DFT results

compound  space group  system  theory  remark  result  experiment
MoTe2, doped with 10^19.7 cm⁻³ Nb, grown at 800 °C with anion share 1  -  -  Ours   (r²SCAN)  -  log10 of the holes per cm³ 19.56; acceptor level 0.0649 eV; supersaturation -0.308 eV  -
Ac8As8O25  No. 1  -  DFT-LDA  -  magnetic moment 0.00 μB per atom  -
Ag2GeS3  Cmc21  -  DFT (r2SCAN)  -  density 4.76 g/cm³; energy above competing phases 0 meV/atom; cohesive energy 3.38 eV/atom  density = 4.82 g/cm³ (orthorhombic, experimental)
ballistically displaced Cd in AlAs subjected to −1% strain  -  -  DFT (PBEsol)  -  energy of the Frenkel pair 3.77 eV  -
lutetium orthotantalate  No. 88  -  DFT (r2SCAN)  -  volume 11.8 Å³ per atom  LuTaO4 (P2/c): volume = 11.92 Å³/atom (diffraction)
cation-first InAs-on-AlGa3Sb4 heterojunction at a strain of +0.25%  -  -  VASP (LAK)  positive if it keeps its carrier in the second material  valence band offset 0.510 eV; conduction band offset -0.769 eV  -
CuYSe2  No. 12  -  DFT (r2SCAN)  -  magnetic moment 0.00 μB per atom  -
ZrNi2Sb  No. 225  -  DFT (PBE)  -  magnetic moment 0.00 μB per atom  -
Li-doped CdTe (10^19.7 cm⁻³) grown at 1000 °C with an anion share of 0.9  -  -  VASP (PBEsol)  -  log10 of the holes per cm³ 19.60; acceptor level 0.0498 eV; log10 of the compensating charge per cm³ 18.66; log10 of the solubility per cm³ 21.42; supersaturation -0.374 eV  -
AlCsPo2  No. 140  -  r²SCAN+rVV10  -  magnetic moment 0.00 μB per atom  -
Rh7Ba3B6  No. 22  (101) surface  DFT (r2SCAN)  -  surface energy 1.24 J/m²  -
AlInMgO4  No. 74  -  r²SCAN+rVV10  -  volume 10.8 Å³ per atom  -
threefold-coordinated oxygen vacancy adjacent to Nb and Si in HfO2 at Δμ(O) = −3.4 eV  -  -  hybrid DFT (HSE06)  Fermi level 2 eV below the conduction edge  formation energy 4.30 eV  -
HgBe12S13  R3  -  hybrid DFT (HSE06)  -  density 3.09 g/cm³  -
Ir2P  Fm-3m  (100) surface  DFT (PBE)  -  surface energy 1.77 J/m²  -
ScInF6  R-3  gap: HSE06, wavelength: 589, thickness: 500  r²SCAN+rVV10 with independent particles and HSE06's gap, at 589 nm  -  refractive index at 589 nm 1.49; birefringence at 589 nm 0.009  -